According to PET-OMat-S (machine-learned potential), Fe₇NiB₄ in Amm2, orthorhombic has a volume per atom of 9.0 Å3/atom.
According to DFT-PBEsol, Ti₅NbC₃N₃ in Cm, monoclinic (uniaxial [100] strain of -0.8%) has a volume per atom of 9.8 Å3/atom.
According to PET-MAD-S 1.6 (machine-learned potential), PtMgSe₂ in C2/m, monoclinic has a volume per atom of 21.0 Å3/atom.
At the GFN1-xTB (tight binding) level, In₂GaAlN₄ in P3m1, trigonal (under biaxial strain of +1% in the (0001) plane) shows a volume per atom of 15.2 Å3/atom.
At the GFN1-xTB (tight binding) level, Pt in Fm-3m shows a volume per atom of 17.3 Å3/atom. In the lab, Pt (Fm-3m) shows a volume of 15.09 Å³/atom (diffraction).
At the DFT-PBEsol level, RbKAu2 in Fm-3m (at 3 GPa) shows a volume per atom of 27.3 Å3/atom.
According to DFT-PBE, Hf₉MoMn₃P in P6₃/mmc, hexagonal has a volume per atom of 18.6 Å3/atom.
According to Stillinger-Weber (force field), Hg₆S₅Se in P3m1, trigonal has a volume per atom of 25.6 Å3/atom.
According to DFT-PBEsol, Pt3NiGeSi3 in Pm (at 5 GPa) has a volume per atom of 14.1 Å3/atom.
At the DFT-PBE level, TlAlCO in P6₃mc, hexagonal shows a volume per atom of 13.8 Å3/atom.
According to MACE-MPA-0 (machine-learned potential), Mn₃Ni₂Si in Fd3̄m, cubic has a volume per atom of 12.5 Å3/atom.
According to DFT-PBEsol, Tl6SiGeF14 in Cmmm has a volume per atom of 16.7 Å3/atom.
At the DFT (r2SCAN) level, InS (indium monosulfide) in P6₃mc, hexagonal shows a volume per atom of 27.7 Å3/atom. Experimentally, InS (Pnnm) has a volume of 23.29 Å³/atom (diffraction).
At the PET-OMAD-S (machine-learned potential) level, In₆Sb₅N in P31m, trigonal (under biaxial strain of -2.4% in the (0001) plane) shows a volume per atom of 29.3 Å3/atom.
At the DFT-PBEsol level, CaPbZrTiO₆ in Pm, monoclinic (under biaxial strain of +3% in the (010) plane) shows a volume per atom of 13.8 Å3/atom.
According to Tersoff (force field), wurtzite gallium nitride in P6₃mc, hexagonal (under biaxial strain of +0.8% in the (101̄0) plane) has a volume per atom of 11.5 Å3/atom. When unstrained GaN (P63mc) is measured, the volume is 11.52 Å³/atom (diffraction).